Calculated properties

According to DFT-PBEsol, PbGaSnH (P3m1) has a ΔH_f of 0.14 eV/atom.

At the DFT-PBE level, Mo2CSi (Pmm2) shows an average DOS within approximately ±0.2 eV of the Fermi level of 0.507 states/eV per atom and an average electron speed at the Fermi level of 3.880 10⁵ m/s.

According to DFT-PBEsol, hexagonal close-packed Lu has a mean atomic volume of 27.5 Å^3/atom. Measurements on it find a volume of 29.50 Å³/atom (diffraction).

At the PET-MAD-S 1.6 (machine-learned potential) level, rhombohedral B₂AsSb (R3m, No. 160) shows a mean atomic volume of 15.9 Å^3/atom.

At the PET-OMAD-S (machine-learned potential) level, orthorhombic BaPd (Cmcm, No. 63) shows a ΔH_f of -0.48 eV/atom.

According to PET-OMat-S (machine-learned potential), tetragonal WMoC (I4₁md, No. 109) has a lowest zone-centre optic mode frequency (negative when imaginary) of 94.58 1/cm.

According to GFN1-xTB (tight binding), hexagonal close-packed Ru has a lowest zone-centre optic mode frequency (negative when imaginary) of 157.2 1/cm.

According to DFT-HSE06, 2H-SnS2 (P-3m1) (at 0.5 GPa) has a calculated bandgap energy of 2.01 eV. Experiment gives SnS2 (P-3m1) at ambient pressure a band gap of 2.17 eV.

At the DFT-PBEsol level, MoTaCN (P4/mmm) shows an average DOS within approximately ±0.2 eV of the Fermi level of 0.522 states/eV per atom, an average electron speed at the Fermi level of 6.536 10⁵ m/s, a direction-averaged Drude plasma frequency of 8.218 eV, a ħω_p,ab of 9.198 eV, a bare c-axis plasma frequency ω_p,c of 5.778 eV and an orientation-averaged ρλ product of 5.391 10⁻¹⁶ Ω m².

According to MACE-MPA-0 (machine-learned potential), trigonal ordered Ta₀.₅Nb₀.₅C (P3̄m1, No. 164) has an elastic stiffness constant C44 of 145.1 GPa, an isotropic Poisson ratio (VRH) of 0.302, a polycrystalline P-wave velocity of 7.065 km s⁻¹, a transverse elastic wave velocity in the polycrystal of 3.760 km s⁻¹ and an elastic-constant Debye temperature T_D of 549.7 K.

According to SevenNet-l3i5 (machine-learned potential), Ru5Pt (R32) has a ΔH_f of 0.01 eV/atom.

At the DFT-PBE level, 2H-AgCoO₂ shows a calculated E_g^dir of 0.624 eV.

At the MS2 level, trigonal SrMg₂N₂ (P3̄m1, No. 164) shows a hole effective mass m_h* harmonically averaged over directions of 0.507 m_0.

According to DFT-r2SCAN, orthorhombic ordered Sc₀.₅In₀.₂₅Al₀.₂₅N (Cmmm, No. 65) has a mean atomic volume of 11.0 Å^3/atom.

At the DFT-PBEsol level, CaCu5-type LaCu₅ (P6/mmm, No. 191) shows a phonon-induced electrical resistivity parallel to the basal plane at 300 K of 31.77 μΩ cm, a ρ_ph(300 K) along c of 14.24 μΩ cm, an e-ph coupling constant of 0.461 and an electron mean free path λ (300 K) of 5.383 nm.

At the PET-OMAD-S (machine-learned potential) level, CdAs2O6 (P-31m) (+1.5% uniaxial strain along [0001]) shows a mean atomic volume of 11.5 Å^3/atom. As measured, unstrained CdAs2O6 (P-31m) has a volume of 10.91 Å³/atom (293 K, diffraction).

According to DFT-PBEsol, trigonal HfTi₂N₃ (P3̄m1, No. 164) has a mass per unit volume of 8.724 g/cm^3, an average nearest-neighbor distance of 2.143 Å, an a of 3.059 Å, a cell length c of 7.429 Å and an average Ti-site bond length (6 nearest neighbors) of 2.133 Å.

At the DFT-PBE level, W (Im-3m) shows an average DOS within approximately ±0.4 eV of the Fermi level of 0.460 states/eV per atom.

At the DFT (LDA) level, tetragonal ordered AlAs₀.₅Sb₀.₅ (P4̄m2, No. 115) ((001) in-plane biaxial strain of +0.75%) shows an electron effective mass of 0.11 m_0.

According to rev-vdW-DF2, trigonal TiRhAl₂ (P3m1, No. 156) has an average DOS within approximately ±0.2 eV of the Fermi level of 0.963 states/eV per atom and an average electron speed at the Fermi level of 2.070 10⁵ m/s.

According to MACE-MPA-0 (machine-learned potential), B2 YZn (Pm3̄m, No. 221) (ε_[001] = +1.5%, uniaxial) (remark: without LO-TO splitting) has a highest phonon wavenumber at q = 0 (without LO–TO splitting) of 130 1/cm.

At the DFT-PBEsol level, delafossite InCuO₂ (R3̄m, No. 166) shows a G_H of 37.23 GPa, an E_VRH of 102.4 GPa, an elastic stiffness constant C11 of 180.0 GPa, an elastic stiffness constant C12 of 78.66 GPa and an elastic stiffness constant C13 of 111.0 GPa.

According to PET-OMAD-S (machine-learned potential), cubic ordered Zr₀.₂₅Hf₀.₇₅N (Pm3̄m, No. 221) has a ΔH_f of -1.95 eV/atom.

At the DFT-r2SCAN level, tetragonal Hf₂CN (P4/mmm, No. 123) shows an average DOS within approximately ±0.2 eV of the Fermi level of 0.215 states/eV per atom and an average electron speed at the Fermi level of 9.239 10⁵ m/s.